Within optB86b-vdW on r2SCAN geometries, migration of the manganese interstitial in NiSi (Pnma) (b is the shortest and c the longest lattice vector) (remark: not checked against measurements) is found to have a migration barrier Em (∥ [010]) of 2.51 eV, a migration energy in the (100) plane of 2.95 eV, an upper bound on the migration barrier for three-dimensional diffusion of 3.02 eV, a highest saddle-point energy along the Mn diffusion path relative to bulk Mn of 3.57 eV, an energy of the true interstitial relative to the lowest-energy configuration, in which it occupies a host site of 1.17 eV and a diffusion barrier between interstitial sites, excluding paths that rest on a host atom's site of 1.77 eV. A Zn atom (neighbours O at 1.96, 1.96 and 2.08 Å; H at 1.67 Å; nearest metal Zn at 2.76 Å; 1.67 Å from the defect) at an O vacancy holding two H (charge +2; as one H on metal and a hydroxyl; the missing O was bonded to 1 In and 3 Zn; nearest metals Zn at 2.0 Å, Zn at 2.3 Å, Zn at 2.4 Å, In at 2.4 Å and Zn at 3.2 Å) in amorphous ternary oxide containing indium and zinc in a mole ratio of 1 to 3 was studied in r2SCAN meta-GGA (remark: such values missed their lab check; a learned potential made the glass), where its ⁶⁷Zn quadrupolar coupling constant C_Q equals 16.9 MHz and its asymmetry parameter η of the electric field gradient tensor equals 0.06. Within GGA-PBEsol, Pca2₁ Hf₀.₅Zr₀.₅O₂ with Ca on 6.25% and Nb on 12.5% of the cation sites (zero pressure, single Hf₁₃Zr₁₃Nb₄Ca₂O₆₄ SQS realization, uniform (no nucleation or domain walls) switching through the tetragonal phase) (remark: not checked against measurements; the tetragonal structure is no minimum here, so the path may pass by others) is found to have a ferroelectric switching barrier of 45.7 meV per formula unit, an E_reversed − E_initial (dopants fixed in place) of -15.5 meV per formula unit and a spontaneous polarization Ps (half the switched charge along c) of 54.0 μC cm⁻². An O atom (neighbours Ga at 1.81 Å (which has 4 O), In at 2.11 Å (6 O), In at 2.34 Å (5 O); 3.36 Å from the defect) at an O vacancy (charge +2; the missing O was bonded to 1 Ga and 2 Zn; nearest metals Zn at 2.3 Å, Ga at 2.3 Å, Ga at 3.0 Å, Zn at 3.2 Å and Ga at 3.8 Å) in reduced-density amorphous InGaZnO₄ (ρ = 5.53 g cm⁻³) was studied in HSE06 on r2SCAN geometries (remark: such values missed their lab check; a learned potential made the glass; includes a lasting rearrangement of the glass), where its ¹⁷O quadrupole coupling constant (C_Q) equals 5.14 MHz and its asymmetry parameter η of the electric field gradient tensor equals 0.68. *SiHBr₃ → *SiBr₃ + *H on t-WSi₂(112) (tetragonal phase, Si-terminated) was studied in rev-vdW-DF2, where its dTS(Si-H), breaking bond equals 1.57 Å, its magnitude of the imaginary frequency at the transition state in the rigid-slab approximation equals 96 cm^-1, its Q_ads^TS (Bader, net) equals -0.30 e and its ZPVE correction to the forward barrier height equals -0.07 eV. Within RPBE//rev-vdW-DF2, Ta((CH3)3CN)(N(CH3)2)N adsorbed on N-terminated ε-TaN(10-11) (remark: the same calculation in rev-vdW-DF2 missed its lab check) is found to have a formation energy (reference phases: Ta(s), CH₄(g), NH₃(g), H₂(g)) of 3.57 eV. W on Pt's site in free-standing monolayer 1T-PtSe2 was studied in HSE06 hybrid DFT (remark: such sites, shapes and spins missed their lab check), where its net spin magnetic moment (q = -1) equals 3 Bohr magnetons, its minimum W–Se distance for defect charge -1 equals 2.59 Å and its Bader net charge on tungsten in charge state -1 equals 1.32 e. Substitutional nitrogen on the oxygen site (N_O) in alpha-TeO₂ (P4₁2₁2) (at the chemical-potential limit giving the lowest formation energy, Δμ(N) = -1.03 eV, Δμ(O) = -1.58 eV (elemental references)) was studied in r2SCAN with HSE06 band edges (remark: not checked against measurements), where its ΔEf(q = +4) with the Fermi energy at the VBM equals -1.19 eV, its ΔEf(q = +3) with the Fermi energy at the VBM equals -0.07 eV, its ΔEf(q = +2) with the Fermi energy at the VBM equals 1.09 eV, its ΔEf(q = 0) with the Fermi energy at the VBM equals 3.99 eV, its ΔEf(q = -1) with the Fermi energy at the VBM equals 5.29 eV and its defect formation energy at mid-gap equals 3.20 eV. Ge-substituted brookite TiO₂ (1 Ge replacing Ti per 16 formula units) (fully relaxed) was studied in r2SCAN+rVV10 (remark: this method missed its lab check; these methods wrongly put other TiO2 phases below rutile; the brookite cell's phonons weren't tested), where its energy relative to rutile equals -5.1 meV per formula unit. Sb on Sc's site in ScAl7N8 (Cm) (an ordered alloy, in the growth that favours it most, with chemical potentials relative to the elements of 0 eV for Sb and -3.33 eV for Sc) was studied in r2SCAN with HSE06 band edges (remark: the host itself is unstable; the chemical potentials are unsure; not checked against measurements), where its defect formation energy at mid-gap equals 2.26 eV. Ir3Si4 (Pnma) was studied in rev-vdW-DF2, where its formation enthalpy at 298 K including harmonic vibrational contributions equals -0.615 eV atom⁻¹. A silver interstitial defect (Agᵢ) in quartz (SiO₂) (P3₂21) (charge 0, spin 1/2, about C2 symmetry, nucleus: O with 2 Si at 1.62 Å, 4.57 Å from the atom with the most spin, mean of 2 alike) was studied in HSE06 hybrid DFT (remark: this charge is never the stable one), where its ¹⁷O HFC principal value Aii (lowest in magnitude) equals -4.04 MHz, its ¹⁷O HFC principal value Aii (second largest in magnitude) equals -4.13 MHz, its oxygen-17 hyperfine interaction tensor eigenvalue farthest from zero equals -7.17 MHz and its core-polarisation term of the isotropic ¹⁷O HFCC equals 0.64 MHz. a short-circuited Mo(001)/Hf₀.₅Zr₀.₅O₂(001)/Mo(001) capacitor with the film in the ferroelectric Pca2_1 phase (monodomain ferroelectric 8 cation layers thick, bcc Mo strained to be commensurate with it, ordered cation sublattice, sharp interfaces, zero of polarization at cubic fluorite) was studied in r2SCAN+rVV10 (remark: not checked against measurements), where its bulk-averaged out-of-plane polar cation–anion offset Δz_bulk equals 0.29 Å. An iodine interstitial defect (Iᵢ) in Rh (Fm-3m) (ground-state site, I source gas: I2) was studied in PBEsol on rescaled r2SCAN geometries (remark: not checked against measurements; the small cell strains the interstitial, raising its energy), where its solution energy without ZPE correction equals 8.57 eV and its heat of solution with the ZPE correction calculated in r2SCAN equals 8.61 eV. the Σ31 (7-32)[11-2] symmetric tilt grain boundary in fcc Ir was studied in r2SCAN meta-GGA, where its shortest iridium-iridium distance equals 2.44 Å. Within RPBE//rev-vdW-DF2, the dissociation of adsorbed CHOH into adsorbed COH and H on Ru(0001) (remark: not checked against measurements) is found to have a ΔEr (each adsorbed species calculated separately) of -0.97 eV. A vacancy of O next to interstitial H in α-Al2O3 (R-3c) (charge +1, C2 symmetry) was studied in HSE06 at r2SCAN's lattice (remark: the H fills the vacancy), where its interatomic distance d_H–Al from the defect H, averaged over 2 adjacent Al atoms equals 1.911 Å. The band of the Si-Si stretch of SiH bonded to Ge and two Si (mixed with the motion of the slab's own bonds; one mode per cell) at the reacting site after the step SiH2* → SiH* + H* (bridging neighbouring atoms of two dimers in one row (Si and Ge)) on Si(001)-2×1 without spectator adsorbates (supercell cross-section 2.4 nm²) was studied in GGA-PBEsol (remark: not checked against measurements; the product may have lower forms), where its out-of-plane IR intensity per cell equals 0.0 km/mol. Within r2SCAN+rVV10, Be and Si co-doped wurtzite AlN (4.17% and 4.17% of cation sites, respectively) (cell and ions relaxed to zero stress, one Al₄₄Be₂Si₂N₄₈ SQS cell, single ferroelectric domain) is found to have a clamped-ion contribution to the piezoelectric constant e33 of -0.44 C/m2, an ion-relaxation contribution to e33 of 1.91 C/m2 and a frozen-ion elastic constant C33 of 482 GPa. The reaction La* + 3 F* + 2 PMe3(g) → La vacancy + LaF3(PMe3)2(g) at a top La atom (originally bonded to 9 F) on LaF₃(0001) (1.33 nm^2 surface supercell) was studied in rev-vdW-DF2//r2SCAN+rVV10 (remark: not checked against measurements), where its energy change of the overall reaction per etched atom equals 3.87 eV. Within r2SCAN+rVV10, phenylphosphonic acid adsorbed on bare molybdenum(110) (simulation cell cross-section 1.12 nm²) is found to have an adsorption energy for molecular (undissociated) adsorption, negative if favorable of -4.26 eV. an isolated neutral Kr–Ba atom pair (lowest potential curve found, separated-atom asymptote set to zero) was studied in scalar-relativistic LDA (remark: not checked against measurements), where its pair potential V(r) at r = 0.35 Å equals 7852.2 eV, its pair potential V(r) at r = 0.4 Å equals 5378.2 eV, its pair potential V(r) at r = 0.45 Å equals 3819.8 eV, its pair potential V(r) at r = 0.5 Å equals 2818.3 eV, its pair potential V(r) at r = 0.6 Å equals 1639.4 eV and its pair potential V(r) at r = 0.7 Å equals 976.0 eV. Within r2SCAN+rVV10, calcium-doped tetragonal ZrO₂ (P42/nmc), 3.12% of cation sites, with O vacancies on 1.56% (compensating) plus 3.12% (uncompensated) of O sites (unstressed, disorder represented by a single Zr₃₁CaO₆₁ quasirandom cell) is found to have a V/N_cation of 33.51 Å3. an isolated neutral I–Ba atom pair (lowest potential curve found, separated-atom asymptote set to zero) was studied in scalar-relativistic MP2 (remark: not checked against measurements), where its pair potential V(r) at r = 1 Å equals 352.0 eV, its pair potential V(r) at r = 1.1 Å equals 241.6 eV, its pair potential V(r) at r = 1.2 Å equals 170.1 eV, its pair potential V(r) at r = 1.3 Å equals 121.5 eV, its pair potential V(r) at r = 1.4 Å equals 87.10 eV and its pair potential V(r) at r = 1.5 Å equals 62.75 eV. Within r2SCAN+rVV10, monoclinic (P21/c) HfO2 with La on 12.5% of the cation sites and Nb on 12.5% of the cation sites (stress-free, one quasi-random Hf24La4Nb4O64 cell) (remark: not checked against measurements) is found to have a direction-averaged optical permittivity of 4.77. Within B2GP-PLYP-D3(BJ)//ωB97X-D3(BJ), gaseous As(NCO)3 (name: tris(isocyanato)arsine) (remark: not checked against measurements) is found to have an ionisation energy (vertical) of 10.53 eV, an AIE of 9.90 eV, an AEA of 1.67 eV and a VDE of the anion of 3.83 eV. Within B2GP-PLYP-D3(BJ)//ωB97X-D3(BJ), the gas-phase dissociative ionization e⁻ + SiH3(OiPr) → SiH2(OiPr)⁺ + H + 2 e⁻ (remark: not checked against measurements) is found to have a thermochemical threshold at 0 K of 10.53 eV. An O atom (bonded to 3 Al at 1.77 to 2.01 Å; 4.5 Å from the defect's centre; 5.1 Å into the amorphous Al2O3 from the interface at the N face (000-1) of Al0.25Ga0.75N) at an O vacancy (charge +2; 3.2 Å into the amorphous Al2O3 from the interface at the N face (000-1) of Al0.25Ga0.75N) in a stack of Al2O3 on Al0.25Ga0.75N(0001) was studied in r2SCAN ΔSCF on HSE06 geometries (remark: atoms' shifts narrowly missed their lab check; one small model of the interface; the glass has partly ordered; includes a wider rearrangement of the stack; atoms move off their sites), where its O 1s chemical shift from the average binding energy in the bulk-like region of the amorphous Al₂O₃ in the absence of the defect equals -0.32 eV. Within rev-vdW-DF2//r2SCAN+rVV10, the reaction Ru(tmm)(CO)3 → C7H5O3Ru* + H* (by C-H scission; Ru(tmm)(CO)3 = tricarbonyl(trimethylenemethane)ruthenium) at a full inhibitor layer of aniline (bound by aniline → C6H6N* + ½ H2; 2.0 per nm²) on bare W(110) (1.48 nm² cell) (remark: not checked against measurements; no path to this product was searched) is found to have an energy of the adsorbed products relative to the separated reactants of -1.97 eV. aqueous [SiF3(OH)3]²⁻ (octahedral, singlet) was studied in ωB97M-V/SMD//B3LYP-D4 with no outer waters, where its highest occupied orbital eigenvalue εH equals -9.761 eV, its LUMO level (possibly a diffuse orbital) equals 0.957 eV, its continuum solvation energy equals -929.2 kJ/mol and its total dipole moment (COM origin) equals 3.35 D. Within PBEsol (partly with r2SCAN force constants) + T-matrix and Boltzmann transport, substitutional zirconium on the zinc site (Zr_Zn) in ZnO (defect charge +2, concentration 1e20 cm⁻³, carrier-phonon scattering not included) (remark: the same calculation in r2SCAN missed its lab check on dopants that give free carriers; the change in the bonds probably reaches beyond the atoms calculated) is found to have an avg. phonon-defect scattering rate (ΔM only, f = 1.5 THz) of 0.20 ns⁻¹, an avg. phonon-defect scattering rate (ΔM only, f = 2 THz) of 0.92 ns⁻¹, an avg. phonon-defect scattering rate (ΔM only, f = 3 THz) of 8.3 ns⁻¹ and an avg. phonon-defect scattering rate (ΔM only, f = 4 THz) of 6.6 ns⁻¹. WAl₁₂ (Im-3) was studied in r2SCAN meta-GGA, where its lattice parameter along the a axis equals 7.542 Å. In the lab, it shows a = 7.58 Å (powder diffraction).